Computed values

Zn7S4Se3 [R3m, #160], -0.75% biaxial strain parallel to (0001) / GGA-PBEsol / volume 20.4 Å³ per atom
ordered Ge0.5Si0.5O2 [P2, #3], [001] axis strained uniaxially by -1% / GGA-PBEsol (remark: without LO-TO splitting) / top optical phonon 1086 cm⁻¹
Fe3Se4 [C2/m, #12], -0.8% biaxial strain parallel to (010) / GGA-PBEsol / net moment 0.43 μB per atom [experiment: unstrained Fe3Se4 (C2/m): saturation moment per atom 0.09857 μB (experimental value quoted from Adachi 1961)]
MnMo3 [R-3m] / GGA-PBE / energy of formation 0.11 eV per atom